Calculated properties

Al3Ga2P2As3(1 0 0) surface (Imm2), d_slab = 6.0 Å; PBE+D3(BJ); IP 5.35 eV
zinc-blende CdS (F-43m), (110) surface, 8.3 Å film; DFT-LDA; IP 6.19 eV [experimental value: CdS (phase not stated): ionisation energy = 6.7 eV (single crystal, (110) face, 1x1 surface)]
In4TeSeS2 (Cm), sheet, 1 layer; HSE06@PBE (remark: doubtful); IP 6.03 eV
ordered GaSe0.5S0.5 (P3m1), two-dimensional (2D) nanosheet, thickness of 2 layers; PBE+D3; IP 5.59 eV
HfNF(1 0 0) surface (Pmn21), d_slab = 5.0 Å; HSEsol; IP 6.66 eV
Cd2HgS2Te (P3m1), (11-20) surface, 6.4 Å film; PW91; IP 5.50 eV
orthorhombic germanium monosulfide (Pnma), two-dimensional (2D) nanosheet, thickness of 2 layers; r²SCAN+rVV10; IP 5.14 eV [experimental value: GeS (orthorhombic (GeS-type, Pnma)): ionisation energy = 5.7 eV (photoemission)]
NbTaSc2O8(0 0 1) surface (Immm), d_slab = 10.3 Å; r²SCAN; IP 7.32 eV
ordered Ge0.5Si0.5O2(0 1 0) surface (Cmmm), d_slab = 6.1 Å; MS2; IP 8.20 eV
bismuth oxyselenide(1 0 1) surface (I4/mmm), d_slab = 7.4 Å; r²SCAN; IP 4.90 eV [experimental value: Bi2O2Se (I4/mmm): ionisation energy = 5.1 eV (n-type, valence band level)]
germanium telluride, (11-20)-oriented slab, ~10 Å thick, outermost Ge replaced by Pb; DFT-LDA; IP 4.36 eV
galena (PbS) (Fm-3m), (001) surface, 14.8 Å film; LAK; IP 4.48 eV [experimental value: PbS (Fm-3m): ionisation energy = 5 eV (photoemission threshold)]
wurtzite CdTe (P63mc), (11-20) surface, 9.3 Å film; PBE+D3(BJ); IP 5.42 eV [experimental value: CdTe (F-43m): ionisation energy = 5.8 eV]
magnesium oxide(1 1 0) surface, d_slab = 12.0 Å; GGA-PBEsol; IP 4.70 eV [experimental value: MgO (Fm-3m): ionisation energy = 9.1 eV (UPS)]
ZnCdSSe(11-20) surface (P3m1), d_slab = 8.2 Å; revPBE; IP 5.92 eV
Al2NP(11-20) surface (P3m1), d_slab = 7.0 Å; PBE+D3(BJ); IP 5.27 eV
ordered In0.5Ga0.5Se (P3m1), two-dimensional (2D) nanosheet, thickness of 3 layers; PBEsol+D3(BJ) (remark: doubtful); IP 5.16 eV
GePtS2Se2 (P2/m), two-dimensional (2D) nanosheet, 1-layer slab; GGA-PBEsol; IP 5.97 eV
HgCd2S2Se (P3m1), (11-20) surface, 6.3 Å film; GGA-PBEsol; IP 5.65 eV
GaAlNP (R3m), (11-20) surface, 5.3 Å film; GGA-PBE; IP 5.27 eV
ThPdSn (F-43m), (110) surface, 9.5 Å film; r²SCAN; IP 3.53 eV
ordered Cd0.5Zn0.5O(11-20) surface (P3m1), d_slab = 5.2 Å; GGA-PBE; IP 5.79 eV
tetragonal tin monoxide, two-dimensional (2D) nanosheet, thickness of 3 layers; DFT-LDA; IP 4.61 eV [experimental value: SnO (P4/nmm): ionisation energy = 4.65 eV (film, p-type, measured in air, photoelectron spectroscopy in air)]
ordered Ga0.5Al0.5Sb(11-20) surface (R3m), d_slab = 4.4 Å; HSE06@PBE; IP 5.29 eV
HfSn2Se6 (C2/m), sheet, 2 layers; HSE06@PBE; IP 6.27 eV
molybdenum disulphide, two-dimensional (2D) nanosheet; DFT-LDA; IP 6.17 eV
O1-NiO2 (P-3m1), sheet, 1 layer; PBE+D3(BJ); IP 8.18 eV
SnGeSb4Te8 (C2/m), sheet, 1 layer; DFT-LDA; IP 4.99 eV
GaAlO3 (R-3), (0001) surface, 8.8 Å film; GGA-PBEsol; IP 6.66 eV
InBiI2Br4 (P1), two-dimensional (2D) nanosheet, thickness of 3 layers; PBE0@PBE; IP 7.65 eV
Al2InN3(11-20) surface (P3m1), d_slab = 6.5 Å; GGA-PBE; IP 5.33 eV
rutile GeO2 (P42/mnm), (100) surface, 8.9 Å film; GGA-PBEsol; IP 8.41 eV